First-principles data

formula & symmetry & system & observed & theory & remark & cell volume per atom [Å³ per atom] \\
\hline
Ti$_3$N & R-3c & - & - & mBEEF & - & 14 \\
CaPdCu$_4$ & F-43m & - & - & DFT-PBEsol & - & 14 \\
wurtzite CdO & P6$_3$mc & - & CdO (Fm-3m): volume = 12.94 Å³/atom (diffraction) & DFT (r2SCAN) & - & 16 \\
PdSn & P6$_3$/mmc & - & PdSn (Pnma): volume = 18.74 Å³/atom (diffraction) & SOGGA & - & 20 \\
Na$_2$TeO$_4$ & I4/mmm & - & Na2TeO4 (Pbcn): volume = 13.22 Å³/atom (diffraction) & DFT-PBEsol & - & 13 \\
Ag$_4$TiTe$_2$S$_2$ & C2 & - & - & B3LYP+SOC & - & 28 \\
SrRuTeO$_6$ & P312 & pressurized to 20 GPa & - & TPSSh & - & 12 \\
LaPd$_2$Au & P4/mmm & - & - & DFT-PBEsol & - & 19 \\
Sc$_3$Co$_6$In$_2$Ga & C2/m & - & - & HISS+SOC & - & 14 \\
LaAg$_2$Al$_2$ & I4/mmm & (110)-plane biaxial strain: +1.5% & - & PET-MAD-S 1.6 (machine-learned potential) & doubtful: it relaxed to a cell whose proportions differ from the given one's by over 8% & 22 \\
TiO$_2$(B) & - & - & TiO2 (P42/mnm): volume = 10.41 Å³/atom (diffraction) & rigid-ion Morse (force field) & doubtful: it relaxed to a cell whose proportions differ from the given one's by over 8% & 12 \\
Cu3Au-type TiIr$_3$ & - & - & volume = 14.21 Å³/atom (diffraction) & mBEEF & - & 14 \\
YV$_2$Ga$_2$ & I4/mmm & - & - & DFT (LDA) & - & 17 \\
Ni$_2$CuAl$_3$ & P-3m1 & - & - & DFT (r2SCAN) & - & 12 \\
stannite Ag$_2$ZnSiSe$_4$ & - & - & - & DFT-PBEsol & - & 24 \\
MgZrO$_3$ & R3c & - & - & SG4 & - & 11 \\
Ca2La4Sn2AsN & I4/mmm & - & - & MS0 & - & 30 \\
Nb$_3$P$_2$ & P4/mbm & - & - & hybrid DFT (HSE06) & - & 15 \\
FrCdCl$_3$ & Pm-3m & - & - & SG4 & - & 29 \\
AgAlSe2 & P-4m2 & +2.4% biaxial strain in the (001) plane & unstrained AgAlSe2 (I-42d): volume = 23.83 Å³/atom (diffraction) & PBEsol+D3(BJ) & - & 24 \\
Co$_2$AlSi & Fm-3m & (110)-plane biaxial strain: -0.8% & - & vdW-DF2 & - & 12 \\
Mg2GeZnO4 & Pmm2 & - & - & DFT-PBEsol & - & 11 \\
Ni$_2$Ga$_2$Sn & P-3m1 & (0001)-plane biaxial strain: -1.5% & - & r2SCAN-L & - & 15 \\
ThOHCl & R-3m & - & - & rVV10 & - & 17 \\
NaAlMo$_2$O$_8$ & P-3m1 & - & NaAlMo2O8 (C2/c): volume = 14.07 Å³/atom (diffraction) & PET-MAD-S 1.6 (machine-learned potential) & - & 14 \\
SrPbSO$_6$ & P312 & - & - & hybrid DFT (HSE06) & - & 13 \\
Cs$_2$PtS$_2$ & Immm & - & - & DFT-PBEsol & - & 28 \\
H2HgNCl & Pmma & +1% uniaxial strain along [010] & - & MACE-MPA-0+D3(BJ) (machine-learned potential) & - & 16 \\
Cs$_2$Al$_2$Sb$_2$S & C2/m & - & - & TM & - & 33 \\
KLiGa$_2$S$_4$ & I-4 & - & - & DFT-PBEsol & - & 22 \\
VZn3 & Pm-3m & - & volume = 14.24 Å³/atom (diffraction) & vdW-DF-C09 & - & 13 \\
MgZnO$_2$ & P-6m2 & +0.8% [1-100] uniaxial strain & - & DFT (LDA) & - & 11 \\